Computed values

crystal; space group; case; experiment; functional; result
Cd₆SSe₅; P3m1; -; -; DFT (PBEsol); "lattice constant a 4.277 Å; lattice constant c 20.95 Å; density 5.511 g/cm³; mean distance to the nearest neighbour 2.607 Å"
zinc-blende ZnS; F-43m; -2% uniaxial strain along [111]; "unstrained ZnS (F-43m): a = 5.41 Å (quoted from Landolt-Börnstein); unstrained ZnS (cubic, F-43m): density 4.08 g/cm³"; DFT (PBEsol); "lattice constant a 5.341 Å; density 4.249 g/cm³; mean distance to the nearest neighbour 2.304 Å; shortest distance from Zn to its first shell of neighbours 2.304 Å; longest distance from Zn to its first shell of neighbours 2.316 Å; mean transverse strain 0.505 %"
ordered Mg₀.₅Cd₀.₅F₂; Cmmm; (010) biaxial strain, ε = -1.5%; -; DFT (PBEsol); "lattice constant a 6.851 Å; lattice constant b 7.007 Å; lattice constant c 3.193 Å; density 4.609 g/cm³; mean distance to the nearest neighbour 2.013 Å; shortest distance from Mg to its first shell of neighbours 1.940 Å"
SrY₂CoO₅; Immm; magnetic moments reversed on every other (001) plane; -; DFT (PBEsol); "lattice constant a 3.623 Å; lattice constant b 5.627 Å; lattice constant c 11.29 Å; density 5.832 g/cm³; mean distance to the nearest neighbour 2.168 Å"
InGaAlN₃; P3m1; -; -; DFT (PBEsol); "lattice constant a 3.258 Å; lattice constant c 8.081 Å; density 5.666 g/cm³; mean distance to the nearest neighbour 1.950 Å"
ordered Ge₀.₅Si₀.₅O₂; C2; -1.2% [100] uniaxial strain; -; DFT (PBE); "lattice constant a 8.901 Å; lattice constant b 5.112 Å; lattice constant c 8.526 Å; density 2.820 g/cm³; mean distance to the nearest neighbour 1.683 Å; shortest distance from O to its first shell of neighbours 1.624 Å"
Y₃CdAlS₇; P6₃; (0001) biaxial strain, ε = +1.5%; -; DFT (PBEsol); "lattice constant a 9.713 Å; lattice constant c 6.088 Å; density 4.210 g/cm³; mean distance to the nearest neighbour 2.491 Å; shortest distance from Al to its first shell of neighbours 2.245 Å; longest distance from Al to its first shell of neighbours 2.258 Å"
Pb₂ZrTiO₆ (PZT 50/50); P4/mmm; -; -; DFT (PBE); "lattice constant a 5.743 Å; lattice constant c 4.100 Å; density 7.977 g/cm³; mean distance to the nearest neighbour 2.173 Å"
Co₄NiSi₁₀; Immm; -; -; DFT (r2SCAN); "lattice constant a 3.761 Å; lattice constant b 5.316 Å; lattice constant c 18.83 Å; density 5.075 g/cm³; mean distance to the nearest neighbour 2.290 Å; shortest distance from Si to its first shell of neighbours 2.281 Å"
orthorhombic tridymite (SiO2); C2221; +1.5% biaxial strain in the (001) plane; "SiO2 (C2221): a = 5.034, b = 8.755, c = 8.212 Å (diffraction, on the paper's own axes); unstrained SiO2 (α-tridymite, C2221): density 2.26 g/cm³"; DFT (PBEsol); "lattice constant a 5.074 Å; lattice constant b 9.009 Å; lattice constant c 8.328 Å; density 2.097 g/cm³; mean distance to the nearest neighbour 1.615 Å; shortest distance from Si to its first shell of neighbours 1.610 Å"
YRu₃Al₂; P6/mmm; -; -; DFT (PBEsol); "lattice constant a 5.418 Å; lattice constant c 3.917 Å; density 7.439 g/cm³; mean distance to the nearest neighbour 2.610 Å"
ordered W₀.₂₅Mo₀.₇₅Te₂; Imm2; -; -; rev-vdW-DF2; "lattice constant a 3.535 Å; lattice constant b 28.13 Å; lattice constant c 6.123 Å; density 8.140 g/cm³; mean distance to the nearest neighbour 2.732 Å; shortest distance from W to its first shell of neighbours 2.733 Å"
HgO (mercuric oxide); Imm2; -; a = 3.311, b = 5.526, c = 3.526 Å (diffraction, on the paper's own axes); PBE+D3(BJ); "lattice constant a 3.766 Å; lattice constant b 4.043 Å"
CaTiO₂I₂; P4mm; at 2 GPa; -; PBE+D3(BJ); "lattice constant a 3.656 Å; lattice constant c 8.807 Å; density 5.271 g/cm³; mean distance to the nearest neighbour 2.430 Å; mean distance from the Ti site to its 4 nearest neighbours 1.965 Å"
Ta₂TiC₃; Immm; -; -; DFT (r2SCAN); "lattice constant a 3.130 Å; lattice constant b 4.427 Å; lattice constant c 9.391 Å; density 11.38 g/cm³; mean distance to the nearest neighbour 2.200 Å"
Ge₂As₂Te₅; P3̄m1; at 3 GPa; Ge2As2Te5 (trigonal, P-3m1) at ambient pressure: a = 4.084, c = 17.01 Å, density 6.3 g/cm³ (X-ray density); rev-vdW-DF2; "lattice constant a 4.091 Å; lattice constant c 16.19 Å; density 6.600 g/cm³; mean distance to the nearest neighbour 2.879 Å; shortest distance from As to its first shell of neighbours 2.834 Å; longest distance from As to its first shell of neighbours 2.983 Å"
Li₂ReMoO₆; R3̄; -; -; DFT (PBE); "lattice constant a 5.169 Å; lattice constant c 13.58 Å; density 6.216 g/cm³; mean distance to the nearest neighbour 1.966 Å"
AuLi7O4; R-3m; at 4 GPa; -; DFT (PBE); "lattice constant a 5.936 Å; lattice constant c 14.19 Å; density 3.561 g/cm³; mean distance to the nearest neighbour 1.791 Å; shortest distance from Au to its first shell of neighbours 2.024 Å; longest distance from Au to its first shell of neighbours 2.024 Å"
cubic zinc telluride; -; at 3 GPa; ZnTe (F-43m) at ambient pressure: a = 6.089 Å, density 5.64 g/cm³ (300 K); DFT (PBE); "lattice constant a 6.060 Å; density 5.760 g/cm³; mean distance to the nearest neighbour 2.624 Å; mean distance from the Zn site to its 4 nearest neighbours 2.624 Å"
wurtzite aluminum antimonide; -; (112̄0) biaxial strain, ε = +1%; unstrained AlSb (zincblende, F-43m): density 4.22 g/cm³; DFT (PBEsol); "lattice constant a 4.374 Å; lattice constant c 7.232 Å; density 4.156 g/cm³; mean distance to the nearest neighbour 2.675 Å; shortest distance from Sb to its first shell of neighbours 2.675 Å; longest distance from Sb to its first shell of neighbours 2.697 Å"
Be₂TaScGe₂; P3̄m1; at 4 GPa; -; DFT (PBEsol); "lattice constant a 3.697 Å; lattice constant c 6.947 Å; density 7.859 g/cm³; mean distance to the nearest neighbour 2.325 Å; mean distance from the Ge site to its 3 nearest neighbours 2.146 Å"
SnSi3Ge4; Amm2; -2% biaxial strain in the (001) plane; -; DFT (PBE); "lattice constant a 3.979 Å; lattice constant b 7.976 Å; lattice constant c 11.67 Å; density 4.425 g/cm³; mean distance to the nearest neighbour 2.431 Å; shortest distance from Ge to its first shell of neighbours 2.380 Å"
gudmundite (FeSbS); -; -; a = 6.049, b = 5.934, c = 6.051 Å (single crystal, single-crystal X-ray diffraction, on the paper's own axes), density 6.72 g/cm³ (gudmundite, measured on natural mineral); DFT (PBEsol); "lattice constant a 5.974 Å; lattice constant b 5.843 Å; lattice constant c 5.960 Å; density 7.260 g/cm³; mean distance to the nearest neighbour 2.293 Å; β of the conventional cell 112.8 °"
PtNi₃Ge₂Si₂; Pm; (001) biaxial strain, ε = -1.5%; -; DFT (PBE); "lattice constant a 5.310 Å; lattice constant b 3.441 Å; lattice constant c 5.971 Å; density 8.715 g/cm³; mean distance to the nearest neighbour 2.347 Å; shortest distance from Si to its first shell of neighbours 2.255 Å"